Crystal, Symmetry, Case, Theory, Remark, Result, observed
excess oxygen atom in a-W64B20N16, -, "in one cell, at the most stable site, with nearby atoms W 1.99, W 2.19, W 2.21, W 2.27 Å away, without zero-point energy", RPBE on rescaled r2SCAN geometries, "not checked against measurements; a most stable site has a host atom moved to another place, and a lower one may have been missed; a learned potential made the glass", ΔE_sol per atom from triplet O2(g) at the lowest-energy site -2.11 eV, -
dissociation of adsorbed Ta(CH2)(CH3) to adsorbed Ta(CH3) and CH2 on N-terminated ε-TaN(10-11), -, -, harmonic transition-state theory on r2SCAN+rVV10//rev-vdW-DF2, the same calculation in rev-vdW-DF2 missed its lab check on barriers, "log₁₀ of the forward rate constant kf (s⁻¹) at 200 °C 7.3; log₁₀ of the forward rate constant kf (s⁻¹) at 300 °C 8.5; log₁₀ of the forward rate constant kf (s⁻¹) at 400 °C 9.4; log10 kb (s⁻¹ per site, unit coverages) at 300 °C 8.7", -
Co adatom at a close-packed Mo(110) step, -, -, transition-state theory on RPBE with r2SCAN+rVV10's prefactor, the same calculation in r2SCAN+rVV10 missed its lab check on barriers; functionals disagree on its spin, adatom jump rate per path on the terrace at 25 °C 35000 s⁻¹; adatom jump rate per path on the terrace at 100 °C 1.3e+06 s⁻¹; adatom jump rate per path on the terrace at 250 °C 8.4e+07 s⁻¹; adatom jump rate per path on the terrace at 400 °C 8.3e+08 s⁻¹, -
Se_N-doped cubic BN (F-43m) at 1.56% N-site occupancy (1.3×10^21 cm^-3), -, "periodic array of neutral dopants, at the undoped r2SCAN lattice, no spin-orbit coupling", LAK on r2SCAN geometries, not checked against measurements, Fermi energy measured from the bottom of the conduction band 0.422 eV, -
isolated Hf adatom at the A step of stepped Pd(111) (square microfacet), -, -, transition-state theory on r2SCAN+rVV10 with PBEsol's prefactor, "this method missed its lab check on barriers; the adatom is metastable, as it's lower once it enters or rearranges the surface; the slab's magnetism may be an artefact", rate constant k(25 °C) per path for descent of the step by hopping 5.1e-13 s⁻¹; rate constant k(100 °C) per path for descent of the step by hopping 4.4e-08 s⁻¹; rate constant k(250 °C) per path for descent of the step by hopping 0.019 s⁻¹; rate constant k(400 °C) per path for descent of the step by hopping 25 s⁻¹, -
CaNiIn4, Cmcm, -, DFT (r2SCAN), -, length of lattice vector a 4.4065 Å; lattice parameter b 16.6462 Å; length of lattice vector c 7.3247 Å, "a = 4.401, b = 16.549, c = 7.294 Å (diffraction, on the paper's own axes)"
aqueous cleavage of the Si-C bond of SiF3-CH2SiH3 (a cluster model of SiC or SiCO) by water (helped by ethylenediamine), -, "3 further explicit waters, etchant at 1 mol/L, associative path", ωB97M-V/SMD//B3LYP-D4, this method missed its lab check, electronic energy of the post-reactive complex measured from the reactants at infinite separation -183.9 kJ/mol, -
reaction Al(N(CH3)2)(CH3)2* → Al(N(CH3)2)(CH3)* + CH3* on Al-terminated D023-ZrAl3(110), -, -, harmonic transition-state theory on r2SCAN+rVV10//rev-vdW-DF2, "the same calculation in rev-vdW-DF2 missed its lab check on barriers; no saddle, as the path falls straight to the products", "log₁₀ of the forward rate constant kf (s⁻¹) at 200 °C 13.0; log₁₀ of the forward rate constant kf (s⁻¹) at 300 °C 12.9; log₁₀ of the forward rate constant kf (s⁻¹) at 400 °C 12.9; log10 kb (s⁻¹ per site, unit coverages) at 300 °C 11.2; log10 γ at 300 °C, γ = reaction probability per gas-surface collision 0.0", -
an O vacancy near the interface of HfO2 on Si(001), -, "2.7 Å into the amorphous HfO2 from interface 1, the upper (001) face of Si against HfO2, total charge 0, reaction: the O vacancy + H2 → 2 H on its cations", HISS, "one path at one site in one model; the start was held apart, and is no minimum; the H2 is bound to the site; not checked against measurements", energy change from the isolated neutral site and gaseous H2 to the initial state 0.65 eV, -
amorphous gallium zinc oxide with an atomic Ga:Zn ratio of 2:1, -, "Zn atom (with a share of the trapped electrons; neighbours O at 1.99 and 2.04 Å; nearest metal Zn at 2.38 Å; 2.75 Å from the defect) at interstitial H (charge -1; as a hydroxyl; nearest metals Ga at 2.4 Å, Zn at 2.6 Å, Zn at 2.7 Å, Zn at 3.1 Å and Ga at 3.2 Å)", r2SCAN ΔSCF, "not checked against measurements; a learned potential made the glass; metals trap two of the electrons; without the cell's charged background, about 0.2 eV higher per unit of positive charge", zinc 2p core-level binding energy minus its mean value in the film without defects 0.05 eV, -
zinc monosulfide, F-43m, "N_S substitutional defect at a 30° Shockley partial with Zn core, Burgers vector 1/6⟨112⟩, line along ⟨110⟩, glide plane (111), core structure: glide set, unreconstructed, one defect per 15.2 Å of line", HSE06 on r2SCAN geometries, "the same calculation in r2SCAN missed its lab check in Si; includes the potential of a charged line, which depends on the cell", "defect–dislocation binding energy at EF = EV + 1.05 eV, positive for attraction 0.89 eV; defect–dislocation binding energy at EF = EV + 2.42 eV, positive for attraction 0.89 eV", -
amorphous indium gallium oxide with an atomic In:Ga ratio of 3:1, -, "O atom (bonded to 2 In and 2 Ga; 2.56 Å from the defect) at an O vacancy holding one H (charge -1; as H on metal; the missing O was bonded to 3 In and 1 Ga; nearest metals In at 1.9 Å, In at 2.0 Å, Ga at 2.1 Å, In at 2.7 Å and Ga at 3.7 Å)", DFT (r2SCAN), "such values missed their lab check; a learned potential made the glass; it may ionize in a larger cell; metals trap two of the electrons, and in HSE06 such forms are almost never as stable as charge +1", C_Q(¹⁷O) 1.96 MHz; asymmetry parameter η of the electric field gradient tensor 0.76, -
metathesis reaction NbHCl4 + AlH3 → NbH2Cl3 + AlH2Cl in the gas phase, -, -, collision theory for hard spheres 5 Å across, "not checked against measurements; no saddle was found, and the real rate may be far lower", "log10 rate constant (upper bound, cm3 molecule-1 s-1, 100 °C, high-P limit) -9.4; log10 rate constant (upper bound, cm3 molecule-1 s-1, 200 °C, high-P limit) -9.3; log10 rate constant (upper bound, cm3 molecule-1 s-1, 300 °C, high-P limit) -9.3; log10 rate constant (upper bound, cm3 molecule-1 s-1, 400 °C, high-P limit) -9.2", -
A-type lanthanum sesquioxide, -, "complex of a Hf dopant on a La site and a La vacancy (HfLa–VLa), charge +1, spin 1/2, about C1 symmetry, nucleus: La with 7 O at 2.26 to 2.81 Å, 3.35 Å from the atom with the most spin", hybrid DFT (HSE06), "a lower, rearranged state exists; the isotropic part lacks core polarization", A_iso(¹³⁹La) 12.5 MHz; anisotropic ¹³⁹La hyperfine coupling constant b (A∥ = a + 2b) 9.85 MHz, -
monoclinic HfO2, P21/c, "Al on Hf's site next to W on Hf's site, charge -1, spin 1, about C1 symmetry, nucleus: Hf with 7 O at 2.04 to 2.25 Å, 3.45 Å from the atom with the most spin", r2SCAN on HSE06 geometries, -, Voronoi atomic spin population ρ 0.007 electrons, -
Mg at the Σ3(111)[1-10] coherent twin boundary in fcc Al, -, "substituting for Al, 1.21 solute atoms per nm²", DFT (r2SCAN), the solute's site lies off the boundary plane, shortest Mg–Al interatomic distance 2.85 Å; normal expansion relative to the clean grain boundary 0.04 Å, -
otherwise H-passivated (110) surface of Si, -, "band of the rock of SiH3 bonded to Ge (mixed with the rock of SiH3 bonded to Si; 2 modes per cell) at the reacting site after the step Si2H6(g) → SiH3* + SiH3* (at two bonded surface atoms (bare Si and bare Ge)), 1.3 nm² cell", rev-vdW-DF2, not checked against measurements; the product may have lower forms, infrared band strength per cell for out-of-plane polarisation 1.2 km/mol, -
Zr2Al2O7 in the amorphous state, -, one triplet O2 molecule, PBE0-D3(BJ) on r2SCAN+rVV10 geometries, "not checked against measurements; a learned potential made the glass; the search can miss sites where the gas takes an electron or reacts; in some cells the gas is partly an ion, which semilocal DFT favours, or some of the gas's spin passes to the glass", "dissolution energy at the most favourable site (referenced to the free gas, negative for binding, 5-cell median) 1.27 eV", -
an O vacancy near the interface of Al2SiO5 on GaN(0001), -, "1.1 Å into the amorphous Al2SiO5 from interface 2, the N face, (000-1), of GaN against Al2SiO5", DFT (r2SCAN), one site in one model; a metastable level in HSE06; the same calculation in HSE06 missed its lab check, thermodynamic charge-state transition energy (+1/0) from the valence band top of GaN 1.28 eV, -
CH2C(CH2)NH adsorbed on Al-terminated NiAl(100), -, -, rev-vdW-DF2, -, Bader net charge Q_ads -1.71 e; adsorption-induced work function shift Δφ for a surface area of 1.0 nm² per adsorbate -0.56 eV; top harmonic vibrational frequency of the adsorbed species 3295 cm-1, -
wurtzite zinc monoxide, -, "complex of a N dopant on an O site and a S dopant on an O site (NO–SO), charge 0, spin 1/2, about Cs symmetry, nucleus: O with 4 Zn at 1.97 to 1.99 Å, 3.13 Å from the atom with the most spin, mean of 2 alike", hybrid DFT (HSE06), -, integrated p spin density inside the atomic PAW sphere 0.025 electrons, -
bare Au(111) substrate, -, "ordered monolayer of the sulfonic acid C10H5F17O3S (R-SO3H → RSO3* + ½ H2, R = 1H,1H,2H,2H-perfluorodecyl), 2.29 molecules per nm², 1 per cell", optB88-vdW on rev-vdW-DF2 geometries, this kind of calculation missed its lab check; such changes were mostly too negative; noisy by about 0.05 eV; without the herringbone reconstruction, WF shift vs. uncoated substrate -0.39 eV, -
Rh(CH2CHCH2)(CO)2* → Rh(CO)2* + CH2CHCH2* on C2H5-precovered (4.0 nm⁻²) Al/Rh-terminated RhAl(110), -, 1.01 nm² cell, rev-vdW-DF2, DFT didn't follow the whole path, Rh-C separation at the saddle point for the dissociating bond 2.86 Å; TS imaginary mode frequency with a frozen slab (absolute value) 71 cm-1; net Bader charge of the adsorbate at the transition state -1.34 e; change in forward activation energy on including zero-point energy -0.07 eV, -
"Pca2₁ Hf0.25Zr0.75O2 with 6.25% Sc on cation sites, compensated by vacancies on 1.56% of O sites", -, "stress-free, one quasi-random Zr23Hf7Sc2O63 cell, uniform polarization reversal with oxygen crossing the cation planes, through Pbcm", r2SCAN+rVV10, -, VTS per cation 33.02 Å³; calculated VBM–CBM gap (at the transition state) 3.82 eV, -